DFT results

1. Si3C2Ge [P3m1, No. 156], at 8 GPa: WC calculated E_gap 0.00 eV
2. TiNbAl6 [C2/m, No. 12], +2% biaxial strain in the (100) plane: rev-vdW-DF2 density of electronic states g(E) within roughly 0.2 eV on either side of the Fermi level 0.363 states/eV per atom, E_strained − E_unstrained 11.00 meV/atom, mean in-plane stress σ∥ (positive = tensile) 5.198 GPa
3. Sr3ZrTiRuO9 [P3m1], -2.4% uniaxial strain along [0001]: DFT-PBEsol (remark: doubtful: the average over energy may be far from the value at the Fermi level itself, and can even change the other way) density of electronic states g(E) within roughly 0.4 eV on either side of the Fermi level 0.208 states/eV per atom, spin polarisation in the vicinity of the Fermi level -53.30 %
4. BiInO3 [Pnma, No. 62], +3% biaxial strain in the (001) plane: PET-OMAD-S+D3(BJ) (machine-learned potential) E_strained − E_unstrained 15.76 meV/atom, mean in-plane stress σ∥ (positive = tensile) 6.070 GPa
5. NbWS4, 2D slab, +1.5% biaxial strain in its plane: GFN1-xTB (tight binding) (remark: without LO-TO splitting) highest optical phonon frequency at Γ 397 cm^-1
6. PbZnO2 [P4mm, No. 99], +2.4% uniaxial strain along [110], other dimensions held: rev-vdW-DF2 (remark: doubtful) electron band mass 0.70 m0
7. CeNi2Ga2 [I4/mmm]: DFT-PBEsol atomic volume 16.3 A^3/atom
8. Os [P6_3/mmc, No. 194]: PET-OMAD-S (machine-learned potential) atomic volume 13.9 A^3/atom; vs measured: volume = 13.98 Å³/atom (diffraction)
9. HFeSe2 [Cmcm]: DFT-PBEsol a-axis lattice constant 3.499 Å, b lattice parameter 15.75 Å, cell length c 4.628 Å, ρ 5.593 g/cm3, average nearest-neighbor distance 2.048 Å
10. ZrPdCo2Si4 [Pm, No. 6], at 8 GPa: DFT-PBE density of electronic states g(E) within roughly 0.2 eV on either side of the Fermi level 0.413 states/eV per atom
11. layered LiCoO2 [R-3m, No. 166]: DFT-PBEsol (remark: without LO-TO splitting) highest optical phonon frequency at Γ 586 cm^-1; vs measured: highest zone-centre phonon = 595 cm⁻¹ (rhombohedral layered, Raman spectroscopy)
12. WMoS2Se2 [Pm, No. 6], +3% biaxial strain in the (001) plane: GFN1-xTB (tight binding) calculated Eg (direct) 1.217 eV; vs measured: WMoS2Se2 (alloy, P63/mmc): optical gap = 1.74 eV (nanostructure, UV-Vis absorbance)
13. CaMgAsI [Pmm2, No. 25]: WC wavenumber of the lowest-lying optical phonon at the Brillouin zone centre (negative if imaginary) 19.36 cm^-1
14. Pb3ZrHf2O9 [Cmmm]: DFT (LDA) calculated E_gap 2.34 eV
15. W3MoS8 [P-6m2], -1.2% uniaxial strain along [0001]: B3LYP calculated Eg (direct) 2.480 eV; vs measured: Mo0.25W0.75S2 (alloy, P63/mmc): band gap = 2.27 eV (1 layer, 300 K, scanning tunnelling spectroscopy)
16. Ba2HfTe4 [I4/mmm]: RPBE (remark: doubtful) density of electronic states g(E) within roughly 0.2 eV on either side of the Fermi level 0.079 states/eV per atom